Computed values

Calculations on rutile-type MnF2 with HSEsol (remark: the highest of several in any direction) yield a LO phonon at Γ of 501 cm⁻¹. Experimentally, Mo3Si (Pm-3n) has a volume of 14.64 Å³/atom (diffraction). With r²SCAN+D4, we obtain for A15 Mo3Si a volume of 14 Å³/atom. In the lab, CeCu2Si2 (I4/mmm) shows a = 4.1, c = 9.91 Å (X-ray powder diffraction). Calculations on CeCu2Si2 (I4/mmm) with revTPSS yield a lattice constant a of 4.031 Å and a lattice constant c of 9.694 Å. With PBE0, we obtain for orthorhombic LuFeO3 (Pnma) a formation energy of -2.7 eV/atom. Experiment gives LuFe2 (Fd-3m) an ordered moment of 1.67 μB (for Fe, polarized neutron scattering). Calculations on C15 LuFe2 (Fd-3m) with PBE+D3 yield a spin moment of Lu of 0.23 μB and a spin moment of Fe of 1.72 μB. As measured, Ca(In0.5Nb0.5)O3 (alloy, perovskite) has a static permittivity of 30 (ceramic, microwave frequency). With HSE06, we obtain for double perovskite Ca2InNbO6 a static dielectric constant of 28. With revPBE+D3, we obtain for pyrochlore Y2Ti2O7 (remark: the highest of several) a LO phonon at Γ of 716 cm⁻¹. Measurements on CrCl3 (C2/m) find a = 5.967, b = 10.332, c = 6.131 Å (single crystal, 293 K, single-crystal X-ray diffraction, on the paper's own axes). With HSE06, we obtain for monoclinic CrCl3 a lattice constant a of 6.030 Å, a lattice constant b of 10.444 Å, a lattice constant c of 6.964 Å and a cell angle β of 105.95 degrees.